Calculated properties

Al4AgNiMn2 (Pmmm) by DFT-PBEsol → magnetic moment 0.50 μB/atom
Ba2ZrTiO6 (Fm-3m) by DFT (LDA) → static dielectric constant 76.5
NiCoGeSi (P2_1), biaxially strained by -1% in the (100) plane by DFT-PBE → density of states at the Fermi level 0.482 states/eV per atom, energy relative to the unstrained cell 1.932 meV/atom, mean in-plane stress, positive in tension -2.465 GPa
HfZr3Ti2N6 (P-3m1), +1% uniaxial strain along [11-20] by SevenNet-l3i5 (machine-learned potential) → energy relative to the unstrained cell 1.015 meV/atom, uniaxial stress, positive in tension 2.861 GPa
VWS2Te2 (P-6m2) by PBE+D3(BJ) → magnetic moment 0.15 μB/atom
silver(I) iodide (Fm-3m) by PBEsol+D3(BJ) → bulk modulus 56 GPa [experiment: bulk modulus 26 GPa (B1, 298 K, high-pressure phase, extrapolated to zero pressure, Birch-Murnaghan fit with K0' assumed 5.4, high-pressure X-ray diffraction)]
wurtzite zinc(II) oxide (P6_3mc), +0.8% uniaxial deformation along [1-100] by Tersoff (force field) → lowest optical phonon at the zone centre (negative if imaginary) 128.2 cm⁻¹
GaPbCu6 (Pmm2) by DFT-r2SCAN (remark: doubtful: it includes the strain energy of another functional's geometry) → formation energy 0.06 eV/atom
ZnNi9Co2O16 (P-4m2) by PBE+U → formation energy -1.16 eV/atom
Rb6GaAlO6 (Cm), -3.6% biaxial strain in the (001) plane by DFT-PBE → volume 20.1 Å³/atom
ScCu2InO4 (P2/m), -0.5% biaxial strain in the (001) plane by DFT-PBE → volume 13.6 Å³/atom
ordered CuIn0.5Ga0.5O2 (C2/m) by HSEsol → calculated band gap 1.85 eV
NiCrTe2 (P-3m1) by DFT-r2SCAN (remark: doubtful) → calculated band gap 0.00 eV
WSeTe, nanosheet, uniaxially strained by +2.25% along a shortest lattice vector by HSE06@PBE (remark: doubtful) → ionization potential 5.41 eV
alpha-cristobalite GeO2 (P41212) by PET-OMat-S (machine-learned potential) (remark: without LO-TO splitting) → highest zone-center phonon 889 cm-1 [experiment: GeO2 (rutile-type, P42/mnm): highest zone-centre phonon 873 cm⁻¹ (300 K, micro-Raman spectroscopy)]
ordered Hf0.5Zr0.5NbSi2 (Pmmm) by PET-OMat-S (machine-learned potential) → volume 17.0 Å³/atom
BaSrHf2O6 (Fm-3m), -3.6% biaxial strain in the (001) plane by AM05 → calculated smallest direct gap 3.605 eV
Pt7GeSi (P3m1) by DFT-PBE → density of states within about 0.2 eV of the Fermi level 0.498 states/eV per atom
ordered Ge0.9Si0.1 (I-4m2), biaxially strained by +2.4% in the (001) plane by DFT-r2SCAN → calculated band gap 0.16 eV
ordered Hf0.5Zr0.5ReSi (Amm2) by DFT-PBE → longest distance from Zr to its first shell of neighbours 3.009 Å
AgW4Ta3 (Pm), pressurized to 10 GPa by EAM (force field) → volume 16.3 Å³/atom
Li5Ca (P6/mmm) by DFT (LDA) → lowest optical phonon at the zone centre (negative if imaginary) 16.17 cm⁻¹
gallium bismuthide (P4/mmm) by SCAN (remark: doubtful: it relaxed to a cell whose proportions differ from the given one's by over 8%) → density of states within about 0.2 eV of the Fermi level 0.460 states/eV per atom, mean Fermi velocity 11.91 10⁵ m/s
TaZrHfSe6, nanosheet by DFT (LDA) → work function 5.28 eV
SnZrPb2O6 (Amm2), biaxially strained by -0.75% in the (100) plane by DFT-PBEsol → calculated smallest direct gap 2.262 eV
lanthanum cobalt oxide (Imma), biaxially strained by -3% in the (010) plane by DFT-PBE → magnetic moment 0.09 μB/atom [experiment: LaCoO3 (phase not stated): saturation moment per atom 0.14 μB (film, 10 K, epitaxially strained on LSAT(111))]
PtNiSi2 (Pmc21), -2.4% uniaxial strain along [010] by DFT-PBEsol → longest distance from Ni to its first shell of neighbours 2.755 Å, mean transverse strain 0.824 %
NiCaB3O7 (Cmme) by PBE+U → lattice constant a 8.039 Å, lattice constant b 11.78 Å, lattice constant c 4.501 Å
NiBa3P2O9 (P6_3/mmc) by PBE+U → calculated gap between filled and empty bands at the mesh's k-points, which can be wider than the band gap (0 if under 0.1 eV) 2.39 eV
zinc-blende InP (F-43m), -0.5% biaxial strain in the (001) plane by DFT-PBE → volume 26.3 Å³/atom [experiment: unstrained InP (F-43m): volume 25.27 Å³/atom (diffraction)]
ordered Na0.5Li0.5Ta0.5Nb0.5O3 (R3) by DFT-PBE → hole mass (harmonic mean over directions) 2.954 m_e
ordered InGa0.5Al0.5S3 (P-6m2), pressurized to 3 GPa by DFT-PBE → change in volume -3.632 %